Crystal, Space group, System, measured, Theory, Remark, Highest zone-center phonon [cm-1]
AuIn₂Ag, "Cmmm, #65", -, -, PET-OMat-S (machine-learned potential), without LO-TO splitting, 152
L10 GaTi, "P4/mmm, #123", -, -, PET-OMat-S (machine-learned potential), without LO-TO splitting, 257
TiRuBi₂O₆, "P4/mmm, #123", -, -, SevenNet-0 (machine-learned potential), without LO-TO splitting, 674
Sb₂STe₂, "R3m, #160", (0001)-plane biaxial strain: -0.5%, -, LDA, without LO-TO splitting, 210
GaAl2N3, Immm, +1.6% uniaxial strain along [100], -, PBEsol, without LO-TO splitting, 638
BiYLi₂S₄, "C2/m, #12", -, -, PBEsol, without LO-TO splitting, 288
ordered Sn₀.₃₇₅Si₀.₆₂₅, "P4̄3m, #215", -, -, PBE, without LO-TO splitting, 413
Sn₃ZrS₈, "R3̄m, #166", -, -, PET-OMat-S (machine-learned potential), without LO-TO splitting, 311
ScGeSbS₄, "Cmme, #67", -, -, PET-OMat-S (machine-learned potential), without LO-TO splitting, 273
zinc-blende GaN, F-43m, -, highest zone-centre phonon = 552 cm⁻¹, PET-OMat-S (machine-learned potential), without LO-TO splitting, 513
TlCr₃B₄, "Pmmm, #47", -, -, PET-OMat-S (machine-learned potential), without LO-TO splitting, 895
MgBa₂Cl₄I₂, "I4/mmm, #139", -, -, MACE-MPA-0 (machine-learned potential), without LO-TO splitting, 332